DFT results

Compound; Symmetry; Case; Theory; Remark; Volume [Å³ per atom]; measured
Ga3O7V; R3m, no. 160; (11-20) biaxial strain, ε = -1%; r2SCAN+rVV10; -; 11.7; -
Cu2GeTe4Zn; I-4, no. 82; -; TPSSh; -; 27.1; -
Sr2Ca; I4/mmm; -; MACE-MPA-0 (machine-learned potential); -; 50.6; -
beta-HgS; F-43m, no. 216; (001) biaxial strain, ε = +1%; LDA+SOC; -; 24.4; unstrained HgS (F-43m): volume = 25.05 Å³/atom (diffraction)
BaMg6N6Sr2; P-31m, no. 162; -; mBEEF; -; 14.8; -
Cd2O4Pt; Pbam, no. 55; -; HSE06 hybrid DFT; -; 12.2; -
famatinite (Cu3S4Sb); -; (100) biaxial strain, ε = +0.8%; r2SCAN meta-GGA; -; 19.5; unstrained Cu3S4Sb (I-42m): volume = 19.55 Å³/atom (diffraction)
AsSc2Se; Pmmn, no. 59; -; PET-OMAD-S (machine-learned potential); -; 19.7; -
ilmenite-type MgSnO3; R-3; -; PET-OMAD-S (machine-learned potential); -; 11.3; -
As2OSSe; P1, no. 1; (010) biaxial strain, ε = -1.6%; rVV10; -; 21.6; -
As3Be2PSn2; C2, no. 5; -; N12; -; 20.9; -
Ag2Au3; C2/m, no. 12; (001) biaxial strain, ε = -2.4%; SevenNet-l3i5 (machine-learned potential); -; 17.9; -
GeSiSn; P3m1, no. 156; -; GFN1-xTB (tight binding); -; 26.0; -
Al2CTe; P-4m2, no. 115; -; MACE-MPA-0 (machine-learned potential); doubtful: it relaxed to a cell whose proportions differ from the given one's by over 8%; 18.7; -
AgCu2Sn; P4mm; -; HSE06 hybrid DFT; -; 16.5; -
InN4Sc2Y; P4/mmm, no. 123; (001) biaxial strain, ε = +2%; SOGGA; -; 12.7; -